Q: What does HSE06 give for BaGaSiH (space group P3m1)?
A: The theoretical energy gap is 0.98 eV.

Q: What does r2SCAN+rVV10 with independent particles and G0W0's gap, at long wavelengths give for rhombohedral BTO (space group R3m) (gap: G0W0, wavelength: 589, thickness: 500)?
A: The index of refraction n(λ → ∞) at the independent-particle level is 2.20 and the Δn(ω→0) in the IPA is 0.058.
In the lab, BaTiO3 (P4mm) shows a size of the birefringence of 0.097 (single crystal, at 450 nm). In the lab, BaTiO3 (phase not stated) shows a refractive index of 2.4 (single crystal, at 589 nm, described as isotropic).

Q: What does r2SCAN give for Sr2UN3Br (space group P63/mmc)?
A: The mass per unit volume is 6.06 g cm⁻³, the decomposition energy (negative if stable) is -80 meV/atom and the cohesive energy (E_coh) is 5.20 eV/atom.

Q: What does r2SCAN+rVV10 give for PdSiSe (space group P213)?
A: The magnetic moment is 0.00 μ_B/atom.

Task: estimate the r2SCAN+rVV10 result for CsTlSO4 (space group P-3m1).
Answer: frequency of the lowest Γ-point optical mode -28 cm-1 and max. Gamma-point phonon frequency (incl. LO/TO splitting) 1207 cm-1

Q: What does r2SCAN+rVV10 give for SrBi2O4 (space group C2/m)?
A: The magnetic moment is 0.00 μ_B/atom.

Q: What does r2SCAN give for Bi(TeO3)F (space group P21/m)?
A: The volume per atom is 18.7 A^3/atom.

Task: estimate the r2SCAN result for BiAl(BO3)2 (space group R-3c).
Answer: theoretical energy gap 4.69 eV

Task: estimate the r2SCAN result for delafossite LuAgO2 (space group R-3m).
Answer: ε_s 10.3

Task: estimate the r2SCAN+rVV10 result for CdCl2-type nickel(II) iodide.
Answer: volume per atom 29.2 A^3/atom

Q: What does a learned potential, on a structure that the potential relaxed and DFT didn't give for CsLuMgS3 (space group Cmcm)?
A: The MLIP-relaxed volume (no DFT relaxation) is 26.85 A^3/atom, the energy of formation ΔE_f from a machine-learned interatomic potential at the geometry optimized with that potential rather than DFT is -1.968 eV/atom and the MLIP energy above competing phases (MLIP-relaxed structure, no DFT relaxation) is 36 meV/atom.

Task: estimate the r2SCAN result for NaCo2As2 (space group I4/mmm).
Answer: volume per atom 17.0 A^3/atom

Q: What does PET-MAD, harmonic (on a structure that the potential relaxed and DFT didn't) give for HfBH (space group R-3m)?
A: The minimum optical mode frequency at Γ from a machine-learning force field (MLFF, imaginary modes negative) is 123 cm-1, the highest Γ-point phonon frequency without LO-TO splitting (machine-learning potential) is 1358 cm-1, the phonon ω_min over cell-doubling q (ML potential, < 0 if imaginary) is 50 cm-1, the imaginary soft-mode frequency from an ML potential (most negative value, 0 if none) is 0 cm-1, the highest phonon wavenumber calculated with a machine-learning force field is 1359 cm-1 and the average phonon frequency from a machine-learning interatomic potential is 643 cm-1.

Q: What does r2SCAN give for GaSi3P (space group R3m)?
A: The ΔE_f is -0.19 eV/atom.

Q: What does PBEsol with the coupling to phonons give for TiRh3H (space group Pm-3m)?
A: The linear specific heat coefficient is 5.74 mJ/(mol K²).

Task: estimate the r2SCAN result for La3BS6 (space group Cmc21).
Answer: hydrostatic piezoelectric coefficient d_h 5.1 pC/N, minimum principal strain per unit electric field along the polar axis 0.7 pC/N, largest shear component of the piezoelectric tensor d_ij 13.1 pC/N and maximum thickness-shear mode (TSM) coupling k² 2.9 %

Q: What does r2SCAN give for MgRuB2 (space group Pnma)?
A: The v_F (rms) is 3.17 10⁵ m/s.

Q: What does r2SCAN+rVV10 give for NaSbSe2 (space group R-3m)?
A: The ΔE_f is -0.73 eV/atom.

Task: estimate the r2SCAN result for LiSmHoAl (space group F-43m) (remark: 4f moments left out).
Answer: magnetic moment 0.00 μ_B/atom

Task: estimate the r2SCAN+rVV10, averaged at 300 K result for ScNbIr2Bi2 (space group I-42d).
Answer: average hole effective mass 1.14 m_e

Task: estimate the r2SCAN result for SrLaPt2Sb2 (space group P-3m1) (spin-unpolarized).
Answer: ΔE_f -1.22 eV/atom

Q: What does r2SCAN give for Rb2InCrI6 (space group P-1)?
A: The maximum on-site magnetic moment is 3.32 μ_B, the J_s is 0.00 T and the min(E_non-FM) − E_FM is -35 meV per magnetic atom.

Task: estimate the optB86b-vdW result for In2Te2BrCl (space group Pm).
Answer: ΔE_f -0.61 eV/atom

Q: What does an independent-particle absorption spectrum (r2SCAN, shifted to HSE06's gap) give for Zn2Mo3O8 (space group P63mc)?
A: The birefringence (λ = 589 nm) is 0.635, the refractive index at 589 nm is 2.77 and the theoretical optical absorption edge minus bandgap is 0.01 eV.

Q: What does HSE06 give for KLi2Sb (space group Pmmn)?
A: The theoretical direct gap E_g^dir is 1.54 eV.

Q: What does r2SCAN give for ThPd5 (space group P6/mmm)?
A: The volume per atom is 18.1 A^3/atom.

Q: What does r2SCAN give for Li2PbGeS4 (space group I-42m)?
A: The magnetic moment is 0.00 μ_B/atom.

Q: What does r2SCAN+rVV10 give for sodium hexabromoplatinate(IV) (Na2PtBr6) (space group P-3)?
A: The theoretical direct gap E_g^dir is 1.98 eV.

Q: What does r2SCAN+rVV10 give for potassium hexabromoplatinate (K2PtBr6) (space group I4/m)?
A: The volume per atom is 29.5 A^3/atom.
When K2PtBr6 (Fm-3m) is measured, the volume is 30.80 Å³/atom (diffraction).

Q: What does r2SCAN give for Pb3TeO4I2 (space group Amm2)?
A: The ΔE_f is -1.14 eV/atom.

Q: What does r2SCAN+rVV10 give for Cs4Ti4Ge3O16 (space group R3m)?
A: The mass per unit volume is 4.05 g cm⁻³, the decomposition energy (negative if stable) is 5 meV/atom and the cohesive energy (E_coh) is 5.61 eV/atom.

Task: estimate the r2SCAN result for Pd2TlIn (space group Fm-3m).
Answer: volume per atom 18.3 A^3/atom